Within DFT (r2SCAN), Sr$_2$TiRuO$_6$ in I4/m (-1.5% uniaxial strain along [001]) is found to have a magnetization M of 0.20 μB/atom.
Sr$_2$ZnBi$_2$ in Ibam was studied in DFT (PBE), where its ΔE$_f$ equals -0.70 eV atom⁻¹.
Within DFT (PBEsol), MoCo2 in Fd-3m is found to have an a of 6.546 Å, a calculated density of 10.13 g/cm3, a mean nearest-neighbour distance of 2.447 Å, a minimum first-shell distance around Mo of 2.714 Å and a maximum first-shell Mo–neighbour separation r$_{max}$ of 2.834 Å.
Within DFT (PBEsol), Pd$_5$GaAs in P4/mmm (+0.5% uniaxial strain along [110]) is found to have a mean ε$_{trans}$ of -0.153 %.
Within MACE-MPA-0 (machine-learned potential), WRu in Imma is found to have a V/N of 15.0 Å³/atom.
Cr$_3$GeO$_8$ in Pmmm was studied in DFT (PBE), where its ΔE$_f$ equals -1.81 eV atom⁻¹.
Within PET-OMat-S (machine-learned potential), Sc$_2$GaBi$_3$ in P-6m2 is found to have an elastic stiffness constant C$_{44}$ of 24.77 GPa and a ν$_{VRH}$ of 0.407.
Within rSCAN, NbVO$_5$ in Cm is found to have a conduction-band effective mass of 1.36 m_e.
alumina in R-3 (+2% uniaxial strain along [0001], other dimensions held) was studied in MACE-MPA-0+D3(BJ) (machine-learned potential), where its energy relative to the unstrained structure equals 3.498 meV per atom and its axial stress under uniaxial loading (tensile positive) equals 6.195 GPa.
Within HSE06@PBE, a 2D sheet of GeBiSbS$_4$ is found to have a theoretical direct gap E$_g$,dir of 1.695 eV.
Within DFT (LDA), Ca3AsBr3 in Pm-3m (at the lattice parameters of Ca3AsCl3) is found to have a G$_{Hill}$ of 32.55 GPa, a Young's modulus E in the Hill approximation of 82.68 GPa, an elastic stiffness constant C$_{11}$ of 147.1 GPa, an elastic stiffness constant C$_{12}$ of 16.34 GPa and an elastic stiffness constant C$_{44}$ of 19.57 GPa.
HfVCrN$_3$ in P3m1 (at 4.5 GPa) was studied in DFT (PBE), where its magnetization M equals 0.38 μB/atom.
Within PBEsol+D3(BJ), AlSbP2Br2 in P2/m (at 4 GPa) is found to have a theoretical E$_g$ of 0.00 eV.
Within DFT (PBE), BaSr2Ti3O9 in P-3m1 (-2% biaxial strain in the (0001) plane) is found to have a V/N of 12.2 Å³/atom.
GaVTe$_4$ in P2/m (-1% uniaxial strain along [001]) was studied in PW91, where its electronic density of states near the Fermi level (within about 0.4 eV) equals 0.573 states/eV per atom and its maximum local spin moment equals 1.591 Bohr magnetons.
Within LAK, Pb2FeTaO6 in P4/mmm (on the lattice of Ba2FeTaO6) is found to have a maximum local spin moment of 4.193 Bohr magnetons. Experimentally, unstrained Pb2FeTaO6 (alloy, R3m) has an ordered moment of 3.08 μB (for Fe, 10 K, neutron powder diffraction).